DFT results

Hf1 Ni1 Pt1 Zn1 [F-43m, no. 216]; DFT (r2SCAN); calculated band gap 0.00 eV
Cl2 Co1 O2 Sr2 [I4/mmm, no. 139]; hybrid DFT (HSE06); formation energy -2.40 eV/atom
Ni1 Si1 Zr1 [C2/m, no. 12]; SevenNet-0 (machine-learned potential); shear modulus (Hill average) 37.70 GPa; Young's modulus (Hill average) 104.6 GPa; Poisson's ratio (Hill average) 0.388; longitudinal speed of sound in a polycrystal 5.638 km/s; transverse speed of sound in a polycrystal 2.414 km/s; elastic Debye temperature 327.7 K
Al1 N2 Y1 [P3m1, no. 156], -1.5% isotropic strain within the (10-10) plane; PET-OMAD-S (machine-learned potential); mean lattice thermal conductivity at 300 K 19.80 W/(m K); lattice thermal conductivity across the c axis at 300 K 21.08 W/(m K); lattice thermal conductivity along the c axis at 300 K 17.25 W/(m K); mean lattice thermal conductivity at 300 K with a single isotope of each element 19.81 W/(m K)
Pb2Be2SSe3 [P3m1]; DFT (r2SCAN); hole mass (harmonic mean over directions) 0.559 m_e
Mo1 Se2 Ta1 Te2 [P3m1, no. 156]; r²SCAN+rVV10; lowest optical phonon at the zone centre (negative if imaginary) 19.96 cm⁻¹
Br1 H1 Na2 O1 [P21/m, no. 11]; PBEsol+D3 (remark: doubtful); hole mass (harmonic mean over directions) 0.907 m_e
LaRu2Zn2C [P4/mmm]; PET-OMAD-S (machine-learned potential) (remark: without LO-TO splitting); highest zone-center phonon frequency 462 cm-1
O6 Sr2 Ti1 Zr1 [Pm, no. 6]; DFT (r2SCAN); lowest optical phonon at the zone centre (negative if imaginary) 53.20 cm⁻¹
Rh1 Ti1 Zn1 [C2/c, no. 15]; DFT (PBEsol); elastic Debye temperature 365.7 K
Au3Ag2 [C2/m], at 8 GPa; MACE-MPA-0 (machine-learned potential); lowest optical phonon at the zone centre (negative if imaginary) 67.45 cm⁻¹
Bi2O2S [Pnnm], +1% uniaxial strain along [001]; DFT (LDA) (remark: doubtful); energy relative to the unstrained cell 0.742 meV/atom; uniaxial stress, positive in tension 1.372 GPa
ordered Hg0.5Zn0.5Te [I-42d, no. 122], pressurized to 4.5 GPa; DFT (r2SCAN); lowest optical phonon at the zone centre (negative if imaginary) 16.97 cm⁻¹
Al4 As1 P2 Sb1 [I-4, no. 82]; DFT (PBEsol); formation energy -0.39 eV/atom
S8 Sn2 Ta1 Zr1 [C2/m, no. 12]; DFT (PBEsol); formation energy -0.83 eV/atom
wulfenite (PbMoO4) [I41/a, no. 88]; PET-OMat-S (machine-learned potential); mean lattice thermal conductivity at 300 K 0.878 W/(m K); lattice thermal conductivity across the c axis at 300 K 0.923 W/(m K); lattice thermal conductivity along the c axis at 300 K 0.789 W/(m K); mean lattice thermal conductivity at 300 K with a single isotope of each element 0.881 W/(m K); vs measured: thermal conductivity 1.5 W/(m K) (scheelite, single crystal, 298 K), thermal conductivity 1.5 W/(m K) (295 K, quoted from Pinnow et al.), thermal conductivity 1.5 W/(m K) (along c)
Cu1 O2 P2 Y2 Zn1 [P-4m2, no. 115], with the lattice vectors of Y2CuZnAs2O2; MACE-MPA-0 (machine-learned potential); lowest optical phonon at the zone centre (negative if imaginary) 28.98 cm⁻¹
Al2 Ga2 O8 Ti1 [C2/m, no. 12]; SevenNet-0 (machine-learned potential); shear modulus (Hill average) 68.51 GPa; Young's modulus (Hill average) 178.9 GPa; highest zone-centre vibration of the computed cell 792.2 cm⁻¹; energy of mixing from Ga4TiO8 and Al4TiO8 in the C2/m structure 3.345 meV/atom; Poisson's ratio (Hill average) 0.306; longitudinal speed of sound in a polycrystal 7.607 km/s
Cd2 S3 Zn1 [P63mc, no. 186]; DFT (r2SCAN); lowest optical phonon at the zone centre (negative if imaginary) 26.82 cm⁻¹
Ag1 C1 N1 O1 [Cmcm, no. 63], under biaxial strain of +1.6% in the (010) plane, other dimensions fixed; rVV10 (remark: without LO-TO splitting); highest zone-center phonon frequency 2084 cm-1
Ca1 Ga1 Si1 Zn2 [I4mm, no. 107]; DFT (PBEsol); volume 17.8 Å³/atom
Cu2 Si1 [P-62m, no. 189]; AM05 (remark: without LO-TO splitting); highest zone-center phonon frequency 362 cm-1
Cd1 Hg1 Mg2 S2 Se2 [Pmm2, no. 25], under biaxial strain of +3% in the (010) plane, other dimensions fixed; DFT (LDA); calculated band gap 0.97 eV
Cd2 S3 Se1 Zn2 [C2, no. 5]; HISS; lowest optical phonon at the zone centre (negative if imaginary) 67.49 cm⁻¹
Hg1 N1 Sc1 Zr2 [P4/mmm, no. 123]; hybrid DFT (HSE06); density of states within about 0.2 eV of the Fermi level 0.425 states/eV per atom; shear modulus (Hill average) 91.32 GPa; Young's modulus (Hill average) 226.9 GPa; elastic constant C11 298.8 GPa; elastic constant C12 87.71 GPa; elastic constant C13 74.65 GPa
SrPdAuSi2 [I-4m2]; hybrid DFT (HSE06); lowest optical phonon at the zone centre (negative if imaginary) 65.52 cm⁻¹
Ag1 Au1 Pt1 Y1 [I-4m2, no. 119], +1% uniaxial deformation along [001], cell otherwise fixed; DFT (r2SCAN) (remark: without LO-TO splitting); highest zone-center phonon frequency 183 cm-1
Ge1 Hf3 O8 [P2/m, no. 10]; hybrid DFT (HSE06); calculated band gap 4.32 eV
Ti3Al5 [Fmm2]; DFT (r2SCAN); density of states within about 0.2 eV of the Fermi level 0.869 states/eV per atom
TaSe2 [R-3m]; r²SCAN+rVV10; density of states within about 0.2 eV of the Fermi level 0.530 states/eV per atom; mean Fermi velocity 5.069 10⁵ m/s
RuPt [P4/mmm]; DFT (PBEsol); lowest optical phonon at the zone centre (negative if imaginary) 162.4 cm⁻¹
Al3 Co1 Ru2 [P4/mmm, no. 123]; SevenNet-l3i5 (machine-learned potential); bulk modulus 207 GPa